Simulation summary

With r²SCAN, we obtain for GeSi2 (space group No. 164) (pressure: 1 GPa) a cell volume per atom of 20.7 Å^3/atom. Calculations on CaNiAg (space group Imma) with r²SCAN yield a formation energy per atom of -0.11 eV/atom. With r²SCAN, we obtain for Zr6Cr3CuIr2 (space group No. 65) a lowest optical phonon frequency at Γ (imaginary shown as negative) of 59.44 cm^-1. With Stillinger-Weber (force field), we obtain for CdZnSeTe (space group No. 25) (+3% equibiaxial strain in (001)) an E(ε) − E(0) of 11.32 meV atom⁻¹ and an average in-plane stress (tensile positive) of 2.140 GPa. Calculations on Ca3MgN (space group No. 221) with HSE (remark: without LO-TO splitting) yield a highest phonon wavenumber at q = 0 (without LO–TO splitting) of 270 cm^-1. Calculations on Pb4SSe2Te (space group No. 65) with LDA+U (remark: doubtful: the gap is so narrow that the bands may be crossed or inverted) yield a calculated minimum direct band gap of 0.047 eV. With HSE, we obtain for In3GaAlP5 (space group No. 8) a cell volume per atom of 23.4 Å^3/atom. With PET-OMAD-S (machine-learned potential), we obtain for Ru4Al3In9 (space group P1) a bulk modulus B_0 of 99 GPa. With GGA-PBEsol, we obtain for NbRu3Si4 (space group No. 146) (in the unit cell of NbCo3Si4) (remark: without LO-TO splitting) a highest phonon wavenumber at q = 0 (without LO–TO splitting) of 513 cm^-1. Calculations on Ti2Ga (space group P-62m) with optPBE-vdW yield a density of states within about 0.2 eV of the Fermi energy of 0.832 states/eV per atom. With rev-vdW-DF2, we obtain for Ba4As2HBr (space group No. 166) a formation energy per atom of -1.29 eV/atom. With r²SCAN, we obtain for YLuO3 (space group No. 62) (+1.5% equibiaxial strain in (001)) a direction-averaged optical dielectric constant of 4.125 and a n_∞ (orientational average) of 2.031. With GGA-PBEsol, we obtain for HfZr3Zn2 (space group No. 99) a second-order elastic constant C33 of 122.1 GPa, a second-order elastic constant C44 of 73.49 GPa, a Poisson's ratio from the Hill-averaged bulk and shear moduli of 0.348, a speed of sound (longitudinal, polycrystalline) of 4.370 km/s, a v_t (polycrystal) of 2.108 km/s and a Debye temperature from elastic constants of 262.0 K. With PET-MAD-S 1.6 (machine-learned potential), we obtain for TaVIr6Al4 (space group No. 139) a cell volume per atom of 14.0 Å^3/atom. As measured, KNbO3 (Amm2) has a volume of 12.94 Å³/atom (diffraction). Calculations on KNbO3 (space group Amm2) with OFR2 yield a cell volume per atom of 12.9 Å^3/atom. With HSE, we obtain for Zr4C3O (space group No. 65) a density of states within about 0.2 eV of the Fermi energy of 0.198 states/eV per atom. Calculations on NaBrCl2 (space group No. 194) with GGA-PBEsol yield a second-order elastic constant C33 of 58.95 GPa, a second-order elastic constant C44 of 0.54 GPa and a Poisson's ratio from the Hill-averaged bulk and shear moduli of 0.416. Calculations on Ga2STe2 (space group No. 109) with r²SCAN yield a directional harmonic mean hole mass ⟨1/m_h*⟩⁻¹ of 0.295 m0. Calculations on InGaAsBi (space group No. 156) (in the unit cell of InGaPBi) with r²SCAN yield a lowest optical phonon frequency at Γ (imaginary shown as negative) of 29.12 cm^-1. Calculations on TaCoGe (space group No. 129) (-0.75% [001] uniaxial strain) with SevenNet-l3i5 (machine-learned potential) yield an E(ε) − E(0) of 0.380 meV atom⁻¹ and an applied uniaxial stress (σ > 0 for tension) of -1.160 GPa. With LAK, we obtain for La3Al4Ge2 (space group P-62m) a cell volume per atom of 23.7 Å^3/atom. Calculations on Si (space group No. 12) (+1% [100] uniaxial strain) with PET-OMat-S (machine-learned potential) yield an E(ε) − E(0) of 0.782 meV atom⁻¹ and an applied uniaxial stress (σ > 0 for tension) of 1.186 GPa. Calculations on BaMgHg2Al2 (space group No. 164) with PET-MAD-S 1.6 (machine-learned potential) yield a lowest optical phonon frequency at Γ (imaginary shown as negative) of 38.52 cm^-1. With r²SCAN, we obtain for Ni3SbSn2 (space group No. 191) a mass density of 8.648 g/cm^3, a mean distance to the closest neighbouring atom of 2.620 Å, a unit-cell parameter a of 5.286 Å, a lattice parameter c of 4.247 Å and an average distance from the Sb site to its 6 nearest neighbors of 2.643 Å. With HSE03, we obtain for Sc2Co3Ga (space group No. 166) (pressure: 5 GPa) a density of states within about 0.2 eV of the Fermi energy of 0.539 states/eV per atom. Calculations on chalcopyrite ZnGeSb2 (+3% biaxial (001) strain at constant perpendicular cell length) with DFT-LDA yield a calculated bandgap energy of 0.00 eV. Calculations on Nb3W2V (space group No. 123) with HSE (remark: without LO-TO splitting) yield a highest phonon wavenumber at q = 0 (without LO–TO splitting) of 254 cm^-1. With PBE0, we obtain for ZrAuAl (space group No. 216) a calculated bandgap energy of 1.84 eV. Calculations on L12 VPd3 with r2SCAN+SOC yield a magnetic moment per atom of 0.33 μB per atom. With GGA-PBEsol, we obtain for Eu3MgSe2Te2 (space group No. 160) a density of states within about 0.2 eV of the Fermi energy of 1.475 states/eV per atom, an electron spin polarization in an energy window around E_F of 96.43 % and a maximum local spin moment of 6.831 Bohr magnetons. Calculations on Ca2VO3 (space group No. 12) with GGA-PBEsol (remark: doubtful) yield a directional harmonic mean hole mass ⟨1/m_h*⟩⁻¹ of 6.639 m0. Calculations on MgCdHgMnO4 (space group No. 8) with r²SCAN (remark: not the ground state) yield a magnetic moment per atom of 0.59 μB per atom.